Within GFN1-xTB (tight binding), a sheet of PtSSe (+1.6% biaxial strain in its plane) (remark: without LO-TO splitting) is found to have a highest-frequency Γ mode without LO–TO splitting of 292 cm⁻¹.

MoMn5Ir2 (Amm2) was studied in MACE-MPA-0 (machine-learned potential) (remark: without LO-TO splitting), where its highest-frequency Γ mode without LO–TO splitting equals 203 cm⁻¹.

Within DFT (PBEsol), KNaI2 (R-3m) (remark: without LO-TO splitting) is found to have a highest-frequency Γ mode without LO–TO splitting of 151 cm⁻¹.

Within DFT (PBEsol), strontium disilicide (R-3m) (remark: without LO-TO splitting) is found to have a highest-frequency Γ mode without LO–TO splitting of 402 cm⁻¹.

Ru3HgC (Pm-3m) was studied in PET-OMat-S (machine-learned potential) (remark: without LO-TO splitting), where its highest-frequency Γ mode without LO–TO splitting equals 424 cm⁻¹.

Within PET-OMat-S (machine-learned potential), La2MnSnO6 (C2/m) (remark: without LO-TO splitting) is found to have a highest-frequency Γ mode without LO–TO splitting of 608 cm⁻¹.

Within PET-OMAD-S (machine-learned potential), Mg2Cd2S3Se (Cmmm) ((010)-plane biaxial strain: +2%) (remark: without LO-TO splitting) is found to have a highest-frequency Γ mode without LO–TO splitting of 280 cm⁻¹.

Within DFT-LDA, AlBNP (P3m1) (remark: without LO-TO splitting) is found to have a highest-frequency Γ mode without LO–TO splitting of 868 cm⁻¹.

zinc-blende gallium(III) phosphide (+1% axial strain in the [110] direction) was studied in DFT (PBEsol) (remark: without LO-TO splitting), where its highest-frequency Γ mode without LO–TO splitting equals 356 cm⁻¹. In experiments on unstrained GaP (zincblende, F-43m), the highest zone-centre phonon is 365 cm⁻¹ (quoted experimental phonon frequency).

anatase titania ((100) plane strained biaxially by -3%, remaining dimensions unchanged) was studied in DFT (r2SCAN) (remark: without LO-TO splitting), where its highest-frequency Γ mode without LO–TO splitting equals 716 cm⁻¹. Experiment gives unstrained TiO2 (anatase, I41/amd) a highest zone-centre phonon of 639 cm⁻¹ (powder, Raman).

Within DFT (r2SCAN), zirconium dioxide (P42/nmc) (at p = 6 GPa) (remark: without LO-TO splitting) is found to have a highest-frequency Γ mode without LO–TO splitting of 675 cm⁻¹. Measurements on ZrO2 (tetragonal, P42/nmc) at ambient pressure find a highest zone-centre phonon of 648 cm⁻¹ (powder, Raman spectroscopy).

Within PET-MAD-S 1.6 (machine-learned potential), SrMg (Pm-3m) (at p = 1 GPa) (remark: without LO-TO splitting) is found to have a highest-frequency Γ mode without LO–TO splitting of 180 cm⁻¹.

Within PET-OMat-S (machine-learned potential), Mg2CdZnO4 (P3m1) (+2% biaxial strain in the (11-20) plane) (remark: without LO-TO splitting) is found to have a highest-frequency Γ mode without LO–TO splitting of 592 cm⁻¹.

Within PET-OMat-S (machine-learned potential), AuInSn (P3m1) (remark: doubtful: it relaxed to a cell whose proportions differ from the given one's by over 8%; without LO-TO splitting) is found to have a highest-frequency Γ mode without LO–TO splitting of 126 cm⁻¹.

Within DFT (PBE), KBaI3 (P4/mbm) (remark: without LO-TO splitting) is found to have a highest-frequency Γ mode without LO–TO splitting of 123 cm⁻¹.

PbSrTi2O6 (Amm2) was studied in DFT (PBEsol) (remark: without LO-TO splitting), where its highest-frequency Γ mode without LO–TO splitting equals 720 cm⁻¹.